Calculated properties

## Ba2SrTi3O9 in Cmm2
DFT-LDA results
computed lowest direct bandgap: 2.068 eV

## yttrium orthoniobate in P-4m2, #115
GW (G₀W₀@PBE) results
computed lowest direct bandgap: 3.383 eV
experiment: YNbO4 (C2/c): optical gap 4.4 eV (at an unstated temperature, from Tauc plots of transmittance, on a single crystal)

## MgO in Pm-3n
HSE06@PBE results
computed lowest direct bandgap: 4.447 eV
experiment: MgO (Fm-3m): band gap 7.77 eV (reflectance)

## cadmium metastannate in R32, #155, +1.5% biaxial strain in the (11-20) plane
PBE0@PBE results
computed lowest direct bandgap: 2.584 eV
experiment: unstrained CdSnO3 (Pnma): optical gap 3.0 eV (at an unstated temperature)

## AlIn<sub>2</sub>As<sub>2</sub>Sb in Imm2, #44, -1% uniaxial strain along [001]
PBEsol+D3(BJ) results
computed lowest direct bandgap: 0.176 eV

## BiSbTe<sub>3</sub> in Cc, #9, at 1 GPa
HSE06@PBE results
computed lowest direct bandgap: 0.838 eV

## PbBaN<sub>2</sub>C<sub>2</sub>S<sub>2</sub>Cl<sub>2</sub> in Pm, #6, -2.4% uniaxial strain along [010]
DFT-LDA results
computed lowest direct bandgap: 2.813 eV

## ordered Hf<sub>0.25</sub>Ti<sub>0.75</sub>O<sub>2</sub> in C222, #21
HSE results
computed lowest direct bandgap: 3.733 eV

## In2AlAs3 in Cc, +1% biaxial strain in the (010) plane
HSE06@PBE results
computed lowest direct bandgap: 0.901 eV

## ordered Sn<sub>0.5</sub>Ge<sub>0.5</sub>Sb<sub>2</sub>Te<sub>4</sub> in Cm, #8
PBEsol0 results
remark: doubtful: the step to a band edge, which was taken from another method's bands, may not hold here
computed lowest direct bandgap: 1.108 eV

## ditantalum pentoxide in I4/mmm, #139
GGA-PBE results
computed lowest direct bandgap: 1.696 eV
experiment: Ta2O5 (Amm2): band gap 4.0 eV (powder, diffuse reflectance)

## molybdenum(IV) telluride, atomically thin sheet
HSE results
computed lowest direct bandgap: 1.680 eV

## α-gallium mononitride
PBE0@PBE results
computed lowest direct bandgap: 3.607 eV
experiment: band gap 3.5 eV (wurtzite)

## Ti<sub>2</sub>LaKO<sub>6</sub> in Amm2, #38
GGA-PBE results
computed lowest direct bandgap: 2.494 eV

## lonsdaleite (carbon), +1.6% biaxial strain in the (0001) plane
non-SCC DFTB (tight binding) results
computed lowest direct bandgap: 7.064 eV
experiment: unstrained C (diamond, Fd-3m): smallest direct gap 7.12 eV (natural diamond, onset of direct absorption, optical absorption)

## ordered Hf<sub>0.5</sub>Zr<sub>0.5</sub>O<sub>2</sub> in P-4m2, #115
DFT-LDA results
computed lowest direct bandgap: 4.341 eV

## orthorhombic lanthanum indium oxide, +2% biaxial strain in the (001) plane, other dimensions held
PBEsol+D3 results
computed lowest direct bandgap: 2.394 eV

## tin(II) oxide in Pmn2<sub>1</sub>, #31
rVV10 results
computed lowest direct bandgap: 2.073 eV
experiment: SnO (P4/nmm): smallest direct gap 2.27 eV

## Rb<sub>2</sub>Se<sub>3</sub> in Cmc2<sub>1</sub>, #36, -1.5% uniaxial strain along [010]
HSE06@PBE results
computed lowest direct bandgap: 1.412 eV

## sinoite (disilicon dinitride oxide)
PBE+U results
computed lowest direct bandgap: 4.931 eV

## ordered CuGa<sub>0.5</sub>Al<sub>0.5</sub>O<sub>2</sub> in P-3m1, #164, -1% uniaxial strain along [11-20]
PBE0 results
computed lowest direct bandgap: 4.601 eV

## cubic potassium metaniobate, +3% biaxial strain in the (001) plane, other dimensions held
mBJ results
computed lowest direct bandgap: 2.745 eV

## BaSrZr2O6 in Cmcm
HSE06@PBE results
computed lowest direct bandgap: 5.277 eV

## ordered Zr<sub>0.5</sub>Ti<sub>0.5</sub>I<sub>4</sub> in C2, #5
r2SCAN+D3(BJ) results
computed lowest direct bandgap: 1.344 eV

## SrPbZr2O6 in I-42m, +2% uniaxial strain along [100]
PBE0@PBE results
computed lowest direct bandgap: 5.882 eV

## CaF2 in Fm-3m, +2% biaxial strain in the (001) plane, other dimensions held
GGA-PBE results
computed lowest direct bandgap: 7.062 eV
experiment: unstrained CaF2 (Fm-3m): smallest direct gap 12.1 eV (far-UV reflectance)

## zinc metavanadate in C2, #5
GGA-PBEsol results
computed lowest direct bandgap: 2.588 eV
experiment: ZnV2O6 (C2/m): smallest direct gap 2.6 eV (powder, diffuse reflectance)

## 3C-carborundum in F-43m, #216, -0.5% biaxial strain in the (001) plane
HSE06@PBE results
computed lowest direct bandgap: 5.747 eV
experiment: unstrained SiC (3C, F-43m): smallest direct gap 6.0 eV (298 K)

## TiZrCaPbO<sub>6</sub> in F-43m, #216
TASK results
computed lowest direct bandgap: 3.409 eV

## ordered GaTe<sub>0.25</sub>Se<sub>0.75</sub> in P3m1, #156, +2.4% uniaxial strain along [11-20], other dimensions held
PBE0@PBE results
computed lowest direct bandgap: 1.585 eV

## YBi2O4Cl in P4/mmm, +2.25% uniaxial strain along [001], other dimensions held
GGA-PBEsol results
computed lowest direct bandgap: 1.418 eV

## InBN2 in R3m, at 8 GPa
HSE06@PBE results
computed lowest direct bandgap: 1.886 eV